{"formula": "O3PbTi", "sg": "R-3", "experimental value": "O3PbTi (tetragonal, P4mm): density 7.95 g/cm³ (single crystal, 293 K)", "xc": "HSE06", "calculated minimum vertical gap between the valence and conduction bands [eV]": 4.17, "bandgap calculated with spin–orbit coupling (SOC) [eV]": 3.42, "ρ_calc [g/cm^3]": 5.45, "E_compound − E_competing phases [meV atom⁻¹]": -29}
{"formula": "BeCdSSe", "sg": "Cc", "xc": "HSE06", "calculated minimum vertical gap between the valence and conduction bands [eV]": 3.05}
{"formula": "InKTe2", "sg": "I4/mcm", "xc": "HSE06", "calculated minimum vertical gap between the valence and conduction bands [eV]": 1.99, "bandgap calculated with spin–orbit coupling (SOC) [eV]": 1.58}
{"formula": "BaGaKO6Te", "sg": "F-43m", "xc": "HSE06", "calculated minimum vertical gap between the valence and conduction bands [eV]": 1.20}
{"formula": "delta-AlLiO2", "xc": "r²SCAN", "calculated minimum vertical gap between the valence and conduction bands [eV]": 7.41}
{"formula": "siliceous ferrierite (O2Si)", "sg": "Immm", "experimental value": "O2Si (P42/mnm): optical gap 8.75 eV (single crystal, 290 K, optical absorption threshold)", "xc": "HSE06", "calculated minimum vertical gap between the valence and conduction bands [eV]": 7.49}
{"formula": "Ag2O5SiZr", "sg": "Pnma", "xc": "HSEsol", "calculated minimum vertical gap between the valence and conduction bands [eV]": 2.82, "ρ_calc [g/cm^3]": 6.16, "E_compound − E_competing phases [meV atom⁻¹]": 55}
{"formula": "Rb2TiO2(OH)2", "sg": "C2/c", "xc": "HSE06", "calculated minimum vertical gap between the valence and conduction bands [eV]": 5.49, "bandgap calculated with spin–orbit coupling (SOC) [eV]": 5.49, "ρ_calc [g/cm^3]": 3.04, "E_compound − E_competing phases [meV atom⁻¹]": 20}
{"formula": "F7KMgZr", "sg": "P2_1/c", "xc": "HSE06", "calculated minimum vertical gap between the valence and conduction bands [eV]": 8.43}
{"formula": "Rb2Li2HfTe4", "sg": "C222", "xc": "HSE06", "calculated minimum vertical gap between the valence and conduction bands [eV]": 2.52}
{"formula": "O5SbTa", "sg": "Cc", "xc": "HSE06", "calculated minimum vertical gap between the valence and conduction bands [eV]": 4.25, "bandgap calculated with spin–orbit coupling (SOC) [eV]": 4.25}
{"formula": "BiInF8", "sg": "C2/m", "xc": "HSE06+D3", "calculated minimum vertical gap between the valence and conduction bands [eV]": 5.07, "bandgap calculated with spin–orbit coupling (SOC) [eV]": 5.09, "ρ_calc [g/cm^3]": 4.39, "E_compound − E_competing phases [meV atom⁻¹]": 14}